Compound, Symmetry, Case, expt., Functional, Remark, Result
Zn₄Te₂SSe, P1, -, -, PET-OMat-S (machine-learned potential), -, shear modulus (Hill average) 24.48 GPa; Young's modulus (Hill average) 63.24 GPa; highest zone-centre vibration of the computed cell 259.8 cm⁻¹; energy relative to the Amm2 order -1.915 meV/atom; Poisson's ratio (Hill average) 0.291; longitudinal speed of sound in a polycrystal 4.042 km/s
Pt₃FeZr₂, R3̄m, -, -, MACE-MPA-0 (machine-learned potential), -, shear modulus (Hill average) 85.99 GPa; Young's modulus (Hill average) 225.4 GPa; elastic constant C11 344.2 GPa; elastic constant C12 141.0 GPa; elastic constant C13 124.0 GPa; elastic constant C33 320.8 GPa
TiW2ZrSi4, Pmm2, -, -, PET-MAD-S 1.6 (machine-learned potential), doubtful: it relaxed to a cell whose proportions differ from the given one's by over 8%, shear modulus (Hill average) 75.96 GPa; Young's modulus (Hill average) 193.5 GPa; Poisson's ratio (Hill average) 0.274; longitudinal speed of sound in a polycrystal 5.527 km/s; transverse speed of sound in a polycrystal 3.086 km/s; elastic Debye temperature 405.0 K
PtRb₂H₆, Fm3̄m, fixed Cs₂PtH₆ cell, -, DFT-PBEsol, doubtful, shear modulus (Hill average) 5.94 GPa; Young's modulus (Hill average) 14.63 GPa; elastic constant C11 18.89 GPa; elastic constant C12 4.19 GPa; elastic constant C44 5.15 GPa; Poisson's ratio (Hill average) 0.232
sapphire (Al₂O₃), -, -, "shear modulus = 152 GPa (α, 99.5% purity commercial ceramic), Young's modulus = 379 GPa (FP alumina fibre), C11 = 497 GPa (trigonal, single crystal, 298 K, adiabatic), C12 = 163 GPa (corundum, single crystal, adiabatic), C13 = 115 GPa (sapphire (corundum), 298 K)", RPBE, -, shear modulus (Hill average) 146.6 GPa; Young's modulus (Hill average) 360.4 GPa; elastic constant C11 431.2 GPa; elastic constant C12 136.7 GPa; elastic constant C13 102.2 GPa
Al₃In₂As₅, C2, -, -, SevenNet-l3i5+D3(BJ) (machine-learned potential), -, shear modulus (Hill average) 26.42 GPa; Young's modulus (Hill average) 69.41 GPa
Al₉Ta₂Ti, Fmmm, -, -, PET-OMat-S (machine-learned potential), -, shear modulus (Hill average) 83.45 GPa; Young's modulus (Hill average) 204.1 GPa
cubic TiPbO₃, Pm3̄m, -, "C11 = 234 GPa (cubic paraelectric, 783 K), C44 = 62 GPa (cubic paraelectric, 783 K); TiPbO3 (P4mm): Young's modulus = 81 GPa (298 K)", vdW-DF, -, shear modulus (Hill average) 89.39 GPa; Young's modulus (Hill average) 227.2 GPa; elastic constant C11 263.9 GPa; elastic constant C12 115.8 GPa; elastic constant C44 101.4 GPa
CoNi3Ge2Si2, Pm, -, -, PET-OMat-S (machine-learned potential), -, shear modulus (Hill average) 61.48 GPa; Young's modulus (Hill average) 163.1 GPa
Cu₃Li₃NAs, Pmmm, -, -, PET-OMAD-S (machine-learned potential), -, shear modulus (Hill average) 15.18 GPa; Young's modulus (Hill average) 40.84 GPa
InN, -, -, "C12 = 104 GPa (wurtzite, 300 K); InN (P63mc): C11 = 225 GPa (film, grazing-incidence inelastic x-ray scattering), C13 = 108 GPa (film, grazing-incidence inelastic x-ray scattering), C33 = 265 GPa (film, grazing-incidence inelastic x-ray scattering)", PET-OMat-S+D3(BJ) (machine-learned potential), -, shear modulus (Hill average) 57.97 GPa; Young's modulus (Hill average) 151.2 GPa; elastic constant C11 213.3 GPa; elastic constant C12 97.23 GPa; elastic constant C13 83.26 GPa; elastic constant C33 207.1 GPa
LaYGa2O6, P-3m1, -, -, SevenNet-0 (machine-learned potential), -, shear modulus (Hill average) 50.96 GPa; Young's modulus (Hill average) 137.5 GPa; elastic constant C11 191.8 GPa; elastic constant C12 117.8 GPa; elastic constant C13 135.9 GPa; elastic constant C33 210.1 GPa
Ti₂CaBaO₆, Fm3̄m, fixed BaSrTi₂O₆ cell, -, DFT-PBEsol, -, shear modulus (Hill average) 109.6 GPa; Young's modulus (Hill average) 271.1 GPa; elastic constant C11 314.2 GPa; elastic constant C12 100.3 GPa; elastic constant C44 111.4 GPa
cubic ScF₃, -, -, -, BLYP, -, shear modulus (Hill average) 36.91 GPa; Young's modulus (Hill average) 97.75 GPa; elastic constant C11 249.7 GPa; elastic constant C12 14.03 GPa; elastic constant C44 12.37 GPa
NiMnF₄, Cmmm, -, -, PET-OMat-S (machine-learned potential), -, shear modulus (Hill average) 34.77 GPa; Young's modulus (Hill average) 92.86 GPa
ZnCdTe₂, P3m1, -, -, PET-OMAD-S (machine-learned potential), -, shear modulus (Hill average) 17.28 GPa; Young's modulus (Hill average) 45.71 GPa; elastic constant C11 64.64 GPa; elastic constant C12 33.47 GPa; elastic constant C13 26.61 GPa; elastic constant C33 85.20 GPa
AlCuCo, P3m1, -, -, EAM (force field), doubtful: it relaxed to a cell whose proportions differ from the given one's by over 8%, shear modulus (Hill average) 30.16 GPa; Young's modulus (Hill average) 80.68 GPa; elastic constant C11 133.7 GPa; elastic constant C12 60.82 GPa; elastic constant C13 49.48 GPa; elastic constant C33 159.0 GPa
GeCO₄, P2, -, -, SevenNet-0 (machine-learned potential), -, shear modulus (Hill average) 46.92 GPa; Young's modulus (Hill average) 116.7 GPa; Poisson's ratio (Hill average) 0.243; longitudinal speed of sound in a polycrystal 5.967 km/s; transverse speed of sound in a polycrystal 3.475 km/s; elastic Debye temperature 522.7 K
CdHgSTe, Pmm2, -, -, DFT-PBE, -, shear modulus (Hill average) 13.34 GPa; Young's modulus (Hill average) 36.15 GPa; Poisson's ratio (Hill average) 0.355; longitudinal speed of sound in a polycrystal 3.079 km/s; transverse speed of sound in a polycrystal 1.460 km/s; elastic Debye temperature 155.1 K
Co3Au3O8, R32, -, -, PET-OMat-S (machine-learned potential), -, shear modulus (Hill average) 26.70 GPa; Young's modulus (Hill average) 74.35 GPa; elastic constant C11 146.4 GPa; elastic constant C12 85.38 GPa; elastic constant C13 106.1 GPa; elastic constant C33 155.8 GPa
InLiRb₂Cl₆, P4/mmm, fixed Cs₂LiInCl₆ cell, -, DFT-PBEsol, -, shear modulus (Hill average) 9.46 GPa; Young's modulus (Hill average) 24.14 GPa; elastic constant C11 52.31 GPa; elastic constant C12 11.37 GPa; elastic constant C13 7.98 GPa
PbSn₂SeTe₂, P3̄m1, -, -, PET-OMAD-S (machine-learned potential), -, shear modulus (Hill average) 23.24 GPa; Young's modulus (Hill average) 59.33 GPa; elastic constant C11 74.48 GPa; elastic constant C12 23.67 GPa; elastic constant C13 35.77 GPa; elastic constant C33 58.28 GPa
CdSnS₂, P4/mmm, -, -, MACE-MPA-0 (machine-learned potential), -, shear modulus (Hill average) 21.59 GPa; Young's modulus (Hill average) 57.37 GPa; elastic constant C11 84.01 GPa; elastic constant C12 51.30 GPa; elastic constant C13 35.19 GPa; elastic constant C33 90.29 GPa
ScH₂F, P4/mmm, -, -, PET-MAD-S 1.6 (machine-learned potential), -, shear modulus (Hill average) 27.29 GPa; Young's modulus (Hill average) 70.66 GPa; elastic constant C11 115.8 GPa; elastic constant C12 3.97 GPa; elastic constant C13 7.42 GPa; elastic constant C33 297.3 GPa
Ge₂N₂O, Imm2, -, -, PBE+D3(BJ), -, shear modulus (Hill average) 50.93 GPa; Young's modulus (Hill average) 123.0 GPa; energy relative to the Cmc21 structure 23.24 meV/atom
Pd₂Ir₂GeSi, P3m1, -, -, PET-OMat-S (machine-learned potential), -, shear modulus (Hill average) 45.81 GPa; Young's modulus (Hill average) 124.9 GPa; elastic constant C11 277.6 GPa; elastic constant C12 178.4 GPa; elastic constant C13 142.0 GPa; elastic constant C33 128.6 GPa
Cu₂NiCo, Pmm2, -, -, PET-OMat-S (machine-learned potential), -, shear modulus (Hill average) 67.40 GPa; Young's modulus (Hill average) 178.7 GPa; Poisson's ratio (Hill average) 0.326; longitudinal speed of sound in a polycrystal 5.383 km/s; transverse speed of sound in a polycrystal 2.736 km/s; elastic Debye temperature 407.0 K
δ-HfN, -, -, "shear modulus = 202 GPa (cubic), Young's modulus = 498 GPa (rock salt, orientation average from single-crystal elastic constants), C11 = 679 GPa (rock salt), Poisson's ratio = 0.25 (cubic)", DFT-PBE, doubtful, shear modulus (Hill average) 154.9 GPa; Young's modulus (Hill average) 389.0 GPa; elastic constant C11 576.1 GPa; Poisson's ratio (Hill average) 0.255; longitudinal speed of sound in a polycrystal 5.888 km/s; transverse speed of sound in a polycrystal 3.376 km/s
RuCoSi4, R-3m, -, -, PET-OMat-S (machine-learned potential), -, shear modulus (Hill average) 44.69 GPa; Young's modulus (Hill average) 122.6 GPa; elastic constant C11 202.6 GPa; elastic constant C12 118.4 GPa; elastic constant C13 143.7 GPa; elastic constant C33 221.7 GPa
w-BN, P6₃mc, -, "BN (cubic, F-43m): shear modulus = 409 GPa (isotropic average); BN (phase not stated): Young's modulus = 85.91 GPa (ceramic, 296 K, hot-pressed, parallel orientation)", DFT (LDA), -, shear modulus (Hill average) 405.3 GPa; Young's modulus (Hill average) 911.6 GPa; elastic constant C11 992.2 GPa; elastic constant C12 148.5 GPa; elastic constant C13 65.46 GPa
TiTaHf₂N₄, Cmmm, -, -, PET-OMat-S (machine-learned potential), -, shear modulus (Hill average) 123.7 GPa; Young's modulus (Hill average) 323.3 GPa; Poisson's ratio (Hill average) 0.307; longitudinal speed of sound in a polycrystal 6.048 km/s; transverse speed of sound in a polycrystal 3.192 km/s; elastic Debye temperature 478.1 K
Ni₃Mn₃GeP₂, P6̄, -, -, SevenNet-l3i5 (machine-learned potential), -, shear modulus (Hill average) 59.92 GPa; Young's modulus (Hill average) 160.7 GPa; elastic constant C11 239.3 GPa; elastic constant C12 128.3 GPa; elastic constant C13 136.7 GPa; elastic constant C33 236.2 GPa